Calculated properties

hexagonal Li2O2 (P63/mmc) by r²SCANh => calculated least direct gap 4.08 eV, density 2.41 g/cm³, energy above competing phases -22 meV/atom [lab value: optical gap = 3.0 eV (powder, 295 K, UV/Vis diffuse reflectance), density = 2.297 g/cm³]
BiCuS (Pnma) by hybrid DFT (HSE06) => calculated least direct gap 0.41 eV
BeMgTe<sub>2</sub> (I-42d) by hybrid DFT (HSE06) => calculated least direct gap 2.86 eV
orthorhombic VYO<sub>3</sub> by HSEsol => calculated least direct gap 2.46 eV, density 5.72 g/cm³, energy above competing phases -51 meV/atom [lab value: band gap = 1.6 eV (orthorhombic distorted perovskite, single crystal, spectroscopic ellipsometry)]
Al<sub>2</sub>Cu<sub>2</sub>Se<sub>3</sub>S (C2) by hybrid DFT (HSE06) => calculated least direct gap 2.46 eV, density 4.43 g/cm³, energy above competing phases 5 meV/atom
WScMgNaO<sub>6</sub> (P2<sub>1</sub>) by hybrid DFT (HSE06) => calculated least direct gap 5.16 eV
alpha-gallium germanium telluride by hybrid DFT (HSE06) => calculated least direct gap 0.91 eV
Sr6MgZr(BO3)6 (R-3) by hybrid DFT (HSE06) => calculated least direct gap 6.17 eV, calculated band gap with spin-orbit coupling 6.14 eV